Computed values

According to optB88-vdW, Au₄Si [I4̄2m] has a volume of 18.5 Å³ per atom.

At the DD-r2SCANH level, Al2TeSe4 [I4/m] (-1% biaxial strain in the (001) plane) shows a theoretical band gap of 2.33 eV.

According to DD-RSH-CAM, KBiSe₂ [R3m] (under 4.5 GPa pressure) has a theoretical smallest direct gap of 2.125 eV. In the lab, KBiSe2 (alloy, Fm-3m) at ambient pressure shows a band gap of 0.84 eV (diffuse reflectance).

According to r2SCAN+D3(BJ), SbAsTe2Se [Cm] has a volume of 29.8 Å³ per atom.